1. InNaP2O7 in P21/c, #14: r²SCAN formation energy per atom -2.4 eV per atom
2. InTi2B2 in P-6m2, #187, face: (0 0 1): PET-OMat, on slabs that it relaxed and DFT didn't ⟨γ⟩_Wulff (MLIP-only slab relaxation) 1.71 J m⁻², A_hkl/A_total of the dominant {hkl} form in the Wulff construction (MLIP-only slab relaxation) 32 %, equilibrium morphology flatness (slabs optimized with a machine-learning force field alone) 1.5, equilibrium crystal shape (ECS) elongation from MLIP-only slab relaxations 1, sphericity of the equilibrium crystal shape (MLIP-only slab relaxation) 0.92, {001} facet fraction in the Wulff construction (MLIP-relaxed slabs, no DFT relaxation) 32 %
3. ZnCaOSe in P63mc, #186: r²SCAN calculated electronic band gap 2.7 eV
4. Sn4Sr3Se7 in Imm2, #44: HSE calculated min. direct gap 1.07 eV
5. UPS in P4/nmm, #129: r²SCAN (remark: the magnetic order is undecided) largest local moment 2.24 Bohr magnetons, magnetic polarization J 0.50 T, magnitude of the spin polarization at the Fermi level 65 %, E(lowest non-FM order) − E(FM) 1 meV per magnetic atom; vs measured: ordered moment = 1.6 μB (ZrSiS type, for U), saturation moment per atom = 0.3467 μB (5 K, spontaneous moment from easy-axis magnetisation)
6. Mg2Ca3Sb2Te2 in R-3m, #166: HSE calculated electronic band gap 1.6 eV
7. TiTa2O7 in I-4m2: r2SCAN+rVV10 volume 13 A^3/atom
8. SnSe with Na impurities at 10^19 cm⁻³, grown at 400 °C under conditions corresponding to 1 on a scale from anion-poor (0) to anion-rich (1): HSE (33% exact exchange) defect energies in mass action log10 of the hole concentration in cm⁻³ 19.03, base-10 logarithm of the compensating charge per cubic centimeter 14.01, thermodynamic supersaturation -0.0644 eV
9. PbPt2Yb in Pmma, #51: r2SCAN+rVV10 (remark: the magnetic order is undecided) magnetic moment 0.0 Bohr magnetons per atom
10. LiZr2Os3Si3 in Amm2: r²SCAN magnetic moment 0.0 Bohr magnetons per atom
11. ZnGeF6 (zinc fluorogermanate) in R-3, #148: r²SCAN magnetic moment 0.0 Bohr magnetons per atom
12. ErCo2B2 in I4/mmm: r²SCAN formation energy per atom -0.6 eV per atom
13. Th2CeO6 in P-3m1, #164: GGA-PBEsol calculated min. direct gap 2.05 eV
14. 75 nm-grained copper with Σ5(310) coincidence site lattice boundaries and an addition of 0.165% zirconium: VASP (PBEsol) with Borisov's relation intragranular solute content X_g 0.015 at%, energy change on segregation -1.75 eV
15. Rh2ScTe4 in C2/m, #12: r²SCAN magnetic moment 0.0 Bohr magnetons per atom
16. Tl4CdPt3Cs2 (0001) surface in R-3m, #166: r²SCAN specific surface energy 0.1 J m⁻²
17. AlB2-type Ga2Ba (10-12) surface: GGA-PBE work function Φ 2.5 eV
18. RuLaGe3 (110) surface in I4mm, #107: r2SCAN+rVV10 specific surface energy 1.6 J m⁻²
19. Be2CaP2 in P-3m1, #164: r2SCAN+rVV10 formation energy per atom -0.9 eV per atom
20. BaTa2O11As2 in R32, #155: DD-r2SCANH with spin-orbit coupling DD-r²SCANH direct–fundamental gap difference E_g,dir − E_g 0.00 eV
21. Cs2ZnS2 in Ibam: r2SCAN+rVV10 D_calc 4.18 g/cc, E_hull (compound itself excluded from the hull) -43 meV per atom, E_coh 3.16 eV per atom
22. LaCuSbAs in P4/nmm: GGA-PBEsol magnetic moment 0.0 Bohr magnetons per atom
23. Os2Gd2I in P-6m2, #187: r²SCAN D_calc 10.13 g/cc, E_hull (compound itself excluded from the hull) 24 meV per atom, E_coh 5.73 eV per atom, density of states at the Fermi energy 0.71 per eV per atom
24. In2BaLiI5 in Cmc21, #36: r2SCAN+rVV10 D_calc 4.89 g/cc, E_hull (compound itself excluded from the hull) 33 meV per atom, E_coh 3.00 eV per atom
25. MgBaSbF in P4/nmm, #129: the study of doping limits (r2SCAN+rVV10, against HSE06's band edges) p-type doping limit relative to the valence band maximum 0.01 eV, CBM energy minus n-type Fermi-level pinning energy -0.25 eV
26. In2PAs grown anion-first on AlGa3Sb4 that is strained by −0.4%: HSE06 with PBE spin-orbit shift and PBE potential alignment (remark: positive if it keeps its carrier in the second material) valence-band offset ΔE_v 0.495 eV, ΔE_c -0.714 eV
27. Ge:Ga ([Ga] = 10^17.3 cm⁻³) grown at 800 °C: VASP (PBEsol with hybrid band edges) log10 of the hole concentration in cm⁻³ 17.28, log10 of the solubility limit in cm⁻³ 20.58, thermodynamic supersaturation -1.26 eV
28. LiAlH4 in I41/a: rev-vdW-DF2 formation energy per atom -0.2 eV per atom; vs measured: LiAlH4 (P21/c): formation enthalpy = -120 kJ/mol (298 K, thermochemical tables)
29. LaLuSe3 in Cmcm: HSE calculated min. direct gap 1.65 eV
30. TiLi2N2 (0001) surface in P-3m1, #164: r²SCAN ionisation energy 2.1 eV
31. Mg9Rh6Pt4Al2 in I4/mmm: r²SCAN formation energy per atom -0.8 eV per atom
32. K2ZrO4 in C2/c, #15: r²SCAN magnetic moment 0.0 Bohr magnetons per atom